| formula | space group | system | theory | remark | result | lab value |
|---|---|---|---|---|---|---|
| monoclinic NiFeP | Pm, No. 6 | - | PBE | doubtful | density of states within about 0.2 eV of the Fermi level 0.410 states/eV per atom; spin polarisation near the Fermi level -53.06 % | - |
| tetragonal ordered AgTa0.5Nb0.5O3 | P4/m, No. 83 | - | PBE | - | elastic Debye temperature 468.1 K | - |
| orthorhombic GeSiCSn | Pmn2_1, No. 31 | +2% uniaxial strain along [001], other dimensions held | PBEsol | - | mean distance to the nearest neighbour 2.091 Å; shortest distance from C to its first shell of neighbours 1.887 Å; longest distance from C to its first shell of neighbours 1.887 Å | - |
| hexagonal YMn6Sn6 (Y166) | P6/mmm, No. 191 | on the lattice of ZrMn6Sn6 | PBEsol | - | net magnetic moment 0.95 μB per atom | - |
| tetragonal ZrSi5N8 | I-4, No. 82 | - | GFN1-xTB (tight binding) | - | shear modulus (Hill average) 59.32 GPa; Young's modulus (Hill average) 161.5 GPa; elastic constant C11 249.4 GPa; elastic constant C12 183.9 GPa; elastic constant C13 160.9 GPa | - |
| half-Heusler BiMgLi | - | - | vdW-DF-cx | - | shear modulus (Hill average) 21.78 GPa; Young's modulus (Hill average) 53.07 GPa; elastic constant C11 55.52 GPa; elastic constant C12 19.33 GPa; elastic constant C44 24.65 GPa | - |
| wurtzite zinc selenide | - | +2% biaxial strain in the (0001) plane, other dimensions held | HSE06@PBE | - | calculated band gap 1.99 eV | unstrained ZnSe (wurtzite, P63mc): band gap 2.8 eV (0 K, direct) |
| Ba2AlTaO6 | P4/mmm | - | PET-OMat-S (machine-learned potential) | - | volume 13.2 Å³ per atom | - |
| Cs2HF | R-3m | +2.4% uniaxial strain along [0001] | LDA | - | calculated band gap 2.63 eV | - |
| cubic Pb3Y | Pm-3m, No. 221 | - | optB88-vdW | - | volume 29.0 Å³ per atom | volume 28.05 Å³/atom (diffraction) |
| rhombohedral LuYO3 | R32, No. 155 | - | PBEsol | doubtful | hole mass (harmonic mean over directions) 1.919 m_e | - |
| Cd3Bi2S2Cl8 | C2/m | - | PET-OMAD-S+D3(BJ) (machine-learned potential) | - | volume 24.6 Å³ per atom | - |